When LaYMo2N6 (Pbcn, #60) is calculated with r2SCAN, the mean atomic volume is 15 Å^3/atom.

When TaMoN (P4/nmm, #129) is calculated with r2SCAN, the mean atomic volume is 12 Å^3/atom. When it is measured, the volume is 12.34 Å³/atom (diffraction).

When Si3As2S3 (P-3m1, #164) is calculated with r2SCAN+rVV10, the mean atomic volume is 21 Å^3/atom.

When Rb3AuO (Pnma) is calculated with HSE06, the theoretical band gap is 1.7 eV.

When La2RhSe (P6_3/mmc, #194) is calculated with r2SCAN, the mean atomic volume is 28 Å^3/atom.

When La3Ir3O11 (Pn-3) is calculated with r2SCAN, the strain at ultimate tensile strength (UTS) is 19 % and the ideal strength in ⟨100⟩ tension is 22.2 GPa.

We ran r2SCAN+U on InCrO4 (Cmcm, #63) (remark: the magnetic order is undecided) and found that its largest site-resolved magnetic moment is 0.78 μB, its spontaneous magnetization is 0.00 T and its energy advantage of parallel spin alignment over the best alternative arrangement is -1 meV per magnetic atom.

When Sc3Zr2Co4Pd6Al5 (I-4m2) is calculated with r2SCAN, the formation energy per atom is -0.7 eV/atom.

When Mn7As3 (P4, #75) is calculated with r2SCAN+rVV10, the largest site-resolved magnetic moment is 3.97 μB, the spontaneous magnetization is 0.12 T and the Fermi-level spin polarization magnitude is 23 %.

We ran r2SCAN on a (100) slab of Mn4IrGa (P2_1/m, #11) and found that its surface energy σ is 1.7 J/m2.

We ran r2SCAN+U on CoTi2O4 (I4_1/a, #88) and found that its theoretical min. direct gap is 0.72 eV.

When Mg2CoRh5B2 (P4/mbm, #127) is calculated with r2SCAN, the mean atomic volume is 13 Å^3/atom.

We ran PBEsol+DMFT at 600 K with a fixed double counting, paramagnetic on Na4YTi3Se8 (R-3m, #166) (double counting: fixed, bands: pbesol, kelvin: 600) and found that its DMFT gap in the paramagnetic phase is 0.0 eV, its DMFT mass enhancement is 2.21, its linear specific-heat coefficient γ (DMFT, per f.u.) is 86.9 mJ/(mol K²), its DMFT long-time local moment along one axis in the paramagnetic state, maximum over sites is 0.84 μB and its largest single-axis instantaneous local moment from dynamical mean-field theory is 1.57 μB.

We ran r2SCAN on the (30-32) surface of MnRuSi (P-62m) and found that its work function φ is 4.4 eV.

When Sc2Mn3Si (P6_3/mmc, #194) (j: 0.73, double counting: fixed, bands: r2scan, kelvin: 600) is calculated with r2SCAN+DMFT at 600 K with J = 0.73 eV and a fixed double counting, the magnetic-ion character at the poorer band edge in DMFT, set to 0 if gapless or if a wide band determines the gap is 0.00 %.

When Li6Ba6In6NHOF36 (P1) is calculated with r2SCAN, the formation energy per atom is -3.1 eV/atom.

When Cu3VO6 (P-1, #2) is calculated with r2SCAN, the mean atomic volume is 11 Å^3/atom.

We ran HSE06 on Ba2InNbO6 (Fm-3m) and found that its theoretical min. direct gap is 5.17 eV.

When ScRhB (P-62m, #189) is calculated with r2SCAN, the theoretical band gap is 0.0 eV.

When MoCrGe4 (F222, #22) is calculated with PBEsol, the theoretical band gap is 0.0 eV.

We ran r2SCAN on WCuSi2 (C2/m) and found that its mean atomic volume is 13 Å^3/atom.

We ran r2SCAN on InMoO3 (Pc, #7) and found that its mean atomic volume is 14 Å^3/atom.

When Ge2ON2 (C2/m) is calculated with r2SCAN, the net magnetic moment μ is 0.0 Bohr magnetons per atom.

We ran PBEsol+DMFT at 600 K with a fixed double counting, paramagnetic on MgCo (Fd-3m, #227) (double counting: fixed, kelvin: 600) and found that its DMFT gap in the paramagnetic phase is 0.0 eV, its DMFT mass enhancement is 1.60, its linear specific-heat coefficient γ (DMFT, per f.u.) is 6.5 mJ/(mol K²), its DMFT long-time local moment along one axis in the paramagnetic state, maximum over sites is 0.50 μB and its largest single-axis instantaneous local moment from dynamical mean-field theory is 1.48 μB.